Simulation summary

With TASK, we obtain for Na2H16SO12 [P-1] (+2.25% biaxial strain in the (001) plane, other dimensions held) a theoretical smallest valence-to-conduction band gap at the same k-point of 8.079 eV. With DFT-r2SCAN, we obtain for orthorhombic ordered Mg₀.₅Hg₀.₅Te [Pmn2₁] (+1.5% uniaxial strain along [010]) a theoretical smallest valence-to-conduction band gap at the same k-point of 0.947 eV. Calculations on cubic double perovskite Sr₂AlNbO₆ (-3% biaxial strain in the (001) plane) with DFT-HSE06 yield a theoretical smallest valence-to-conduction band gap at the same k-point of 4.511 eV, a strain-induced change in total energy of 25.31 meV atom⁻¹ and an average of the two in-plane principal stresses (tension taken as positive) of -12.22 GPa. Calculations on rhombohedral Pb₇S₆Se [R3̄] with DFT-PBEsol yield a theoretical smallest valence-to-conduction band gap at the same k-point of 0.199 eV. Calculations on monoclinic ordered Ba₀.₅Sr₀.₅O₂ [C2/m] with evGW@r2SCAN yield a theoretical smallest valence-to-conduction band gap at the same k-point of 6.354 eV and a median energy of optical transitions of 13.85 eV. Calculations on trigonal PbHg₂S₃ [P3m1] with DFT-PBEsol yield a theoretical smallest valence-to-conduction band gap at the same k-point of 0.542 eV. Calculations on monoclinic ordered Mg₀.₁₂₅Zn₀.₈₇₅O [Cm] (+1.6% biaxial strain in the (100) plane, other dimensions held) with DFT-r2SCAN yield a theoretical smallest valence-to-conduction band gap at the same k-point of 1.463 eV. Calculations on monoclinic Ga₅P₂As₂Sb [C2] with DFT-HSE06 yield a theoretical smallest valence-to-conduction band gap at the same k-point of 1.685 eV. Calculations on rhombohedral K₅CuP₂ [R3̄m] with sX-LDA yield a theoretical smallest valence-to-conduction band gap at the same k-point of 1.224 eV. Calculations on monoclinic Cs₂UO₂Br₄ [C2/m] with PBEsol+U yield a theoretical smallest valence-to-conduction band gap at the same k-point of 2.733 eV. With DFT-HSE06, we obtain for alpha-cristobalite GeO2 [P41212] a theoretical smallest valence-to-conduction band gap at the same k-point of 5.551 eV and an orientationally averaged effective hole mass (harmonic average) of 2.825 m₀. In the lab, GeO2 (rutile, P42/mnm) shows a band gap of 4.68 eV (10 K, optical absorption). With DFT-PBEsol, we obtain for trigonal Hf₃Pt₂NiGe₃ [P3m1] a theoretical smallest valence-to-conduction band gap at the same k-point of 1.326 eV.